Zr₃Si₃N₈ in R3
functional: SevenNet-l3i5 (machine-learned potential)
stiffness matrix element C44: 62.17 GPa
Hill-averaged Poisson ratio: 0.298
vL (polycrystal): 7.303 km s⁻¹
transverse wave speed cT in a polycrystalline solid: 3.914 km s⁻¹
elastic Debye temperature θD: 569.8 K

ScGaN₂ in P3m1, fixed InGaN₂ cell
functional: MACE-MPA-0 (machine-learned potential)
stiffness matrix element C44: 32.30 GPa
Hill-averaged Poisson ratio: 0.280
vL (polycrystal): 5.861 km s⁻¹
transverse wave speed cT in a polycrystalline solid: 3.238 km s⁻¹
elastic Debye temperature θD: 447.5 K

bismuth arsenide (BiAs) in R3m
functional: PBEsol
stiffness matrix element C44: 25.07 GPa

HgMgSe₂ in P3m1
functional: PET-OMat-S (machine-learned potential)
stiffness matrix element C44: 13.41 GPa
Hill-averaged Poisson ratio: 0.345
vL (polycrystal): 3.390 km s⁻¹
transverse wave speed cT in a polycrystalline solid: 1.650 km s⁻¹
elastic Debye temperature θD: 179.9 K

AuAg₂Sb in P3m1
functional: PET-OMat-S (machine-learned potential)
stiffness matrix element C44: 5.30 GPa
Hill-averaged Poisson ratio: 0.467
vL (polycrystal): 2.838 km s⁻¹
transverse wave speed cT in a polycrystalline solid: 0.711 km s⁻¹
elastic Debye temperature θD: 88.49 K

Hf2Si2SeS in P4mm
functional: SCAN
remark: doubtful
stiffness matrix element C44: 94.50 GPa
Hill-averaged Poisson ratio: 0.224
vL (polycrystal): 5.157 km s⁻¹
transverse wave speed cT in a polycrystalline solid: 3.076 km s⁻¹
elastic Debye temperature θD: 392.4 K

KCuF₂ in P4/mmm
functional: SevenNet-l3i5 (machine-learned potential)
stiffness matrix element C44: 13.36 GPa
Hill-averaged Poisson ratio: 0.333

rock-salt ZrN in Fm-3m
functional: RPBE+SOC
stiffness matrix element C44: 114.5 GPa
Hill-averaged Poisson ratio: 0.250
vL (polycrystal): 7.775 km s⁻¹
transverse wave speed cT in a polycrystalline solid: 4.486 km s⁻¹
elastic Debye temperature θD: 642.1 K
measured: C44 = 138 GPa (295 K, neutron scattering), Poisson's ratio = 0.25, Debye temperature = 515 K (calorimetric, heat capacity)

Li₂TaNbO₆ in P4/m
functional: SevenNet-l3i5 (machine-learned potential)
stiffness matrix element C44: 60.59 GPa

niobium arsenide (NbAs) in I4₁md
functional: optB88-vdW
stiffness matrix element C44: 69.80 GPa
Hill-averaged Poisson ratio: 0.281
vL (polycrystal): 5.825 km s⁻¹
transverse wave speed cT in a polycrystalline solid: 3.217 km s⁻¹
elastic Debye temperature θD: 407.1 K
measured: Debye temperature = 450 K (Weyl semimetal phase, single crystal, calorimetric, thermal relaxation calorimetry)

Sn3Ge2Si in P3m1
functional: PET-OMat-S (machine-learned potential)
stiffness matrix element C44: 23.10 GPa
Hill-averaged Poisson ratio: 0.263
Vickers hardness HV from an empirical formula: 3.836 GPa
vL (polycrystal): 3.990 km s⁻¹
transverse wave speed cT in a polycrystalline solid: 2.262 km s⁻¹
elastic Debye temperature θD: 242.3 K

GeHfCSn in P3m1
functional: PET-OMAD-S (machine-learned potential)
stiffness matrix element C44: 33.05 GPa
Hill-averaged Poisson ratio: 0.317
vL (polycrystal): 4.326 km s⁻¹
transverse wave speed cT in a polycrystalline solid: 2.239 km s⁻¹
elastic Debye temperature θD: 278.7 K